Computed values

Compound	Symmetry	Case	Method	Remark	Result	lab value
palladium nickel germanide (PdNi$_7$Ge$_4$)	Pm, #6	Cu substituting for Ni (site 2 of 7), 1/14 substitution	SOGGA	-	D(E) averaged from about 0.4 eV below to about 0.4 eV above E$_F$ 0.461 states/eV per atom	-
Ti2ZnGe3	Amm2	-	PBEsol	-	lowest zone-center optical phonon frequency (negative if imaginary) 91.49 cm^-1	-
BaSn2O3	Imma	(100) surface, 9.2 Å film	WC	-	conduction band minimum below the vacuum level 3.09 eV	-
scandium oxide (ScO$_2$)	C2/m, #12	-	r2SCAN	-	calculated largest energy gap near the Fermi level 3.931 eV; calculated E$_{LUMO}$ − E$_{HOMO}$ 3.931 eV	-
tantalum aluminum carbide (Ta$_3$Al$_2$C)	P4$_1$32, #213	Na substituting for Al, 1/8 substitution	PET-MAD-S 1.6 (machine-learned potential)	-	substitution energy 3.45 eV	-
GaAl$_3$B$_4$CN$_7$	P1, #1	well-separated dopants	r2SCAN	-	lattice parameter along the a axis 5.582 Å; b lattice parameter 5.945 Å; unit cell dimension c 9.686 Å; d$_{min}$(C–C) 3.521 Å	-
titanium niobium nitride (TiNb$_2$N$_3$)	P$\bar{6}$m2, #187	neutral Ti-site vacancy, 48-atom cell, μ$_i$ = μ$_i$(pure element)	OFR2	doubtful: it includes the strain energy of another functional's geometry	defect formation enthalpy ΔH$_f$ 3.10 eV	-
FeRhNi6	P4/mmm	neutral Rh-on-Fe antisite, 32-atom cell	r2SCAN+rVV10	-	D(E) averaged from about 0.4 eV below to about 0.4 eV above E$_F$ 0.982 states/eV per atom; spin polarization ratio near the Fermi energy -66.32 %; total magnetic moment per cell 33.32 μB; largest single-site spin moment (m$_{max}$) 3.223 μB	-
TaNbRu4Co2	P4/mmm	neutral Ta-on-Nb antisite, 32-atom cell, from the pure elements	HSE06	doubtful: it includes the strain energy of another functional's geometry	defect formation enthalpy ΔH$_f$ -0.26 eV	-
magnesium zinc oxide (MgZn$_3$O$_4$)	Cmmm, #65	neutral O-site vacancy (next to 1 Mg and 5 Zn), 32-atom supercell	HSE06	-	calculated largest energy gap near the Fermi level 2.180 eV; calculated E$_{LUMO}$ − E$_{HOMO}$ 2.180 eV	MgZn3O4 (alloy, P63mc): band gap 3.83 eV (film, optical absorption)
hafnium titanium oxide (HfTi$_3$O$_8$)	Cm, #8	neutral O-site vacancy (site 3 of 8), 36-atom supercell	PBEsol	doubtful: the moment doesn't fit the electron count, so bands are partly filled on this k-mesh	total magnetic moment per cell 0.516 μB; largest single-site spin moment (m$_{max}$) 0.099 μB	-
SiGe	Cm, #8	(010) slab, H-passivated thin film, t = 3.9 Å	r2SCAN	-	calculated direct band gap 2.299 eV	-